First-principles data

| Compound | Symmetry | Case | lab value | Functional | Remark | Result |
|---|---|---|---|---|---|---|
| ferroelectric LiTaO3 | R3c | - | band gap = 4.5 eV (UV absorption edge) | HSE06 | - | theoretical band-gap energy 5.31 eV |
| cubic Cr7Ge | Pm-3 | -1% biaxial strain in the (111) plane | - | mBEEF | - | N(E) within ~0.2 eV of E_F 0.766 states/eV per atom |
| cubic AgTaO3 | Pm-3m | on the lattice of KTaO3 | - | HSE06 | - | bulk modulus B 206 GPa |
| IrRu6 | R-3m | - | - | GFN1-xTB (tight binding) | - | atomic volume 14.2 A^3/atom |
| Zr2N2O | I4/mmm | - | - | HSE06 | doubtful | hole effective mass m_h* harmonically averaged over directions 0.713 m₀ |
| triclinic C18H10S4 | P-1 | at 8 GPa | - | r2SCAN+rVV10 | - | atomic volume 9.1 A^3/atom |
| rhombohedral Zn3Hg2SeTe4 | R3m | - | - | r2SCAN | - | formation enthalpy -0.41 eV atom⁻¹ |
| rhombohedral LaY3Hf4O14 | R-3m | -1% biaxial strain in the (0001) plane | - | PBEsol | doubtful | hole effective mass m_h* harmonically averaged over directions 0.753 m₀ |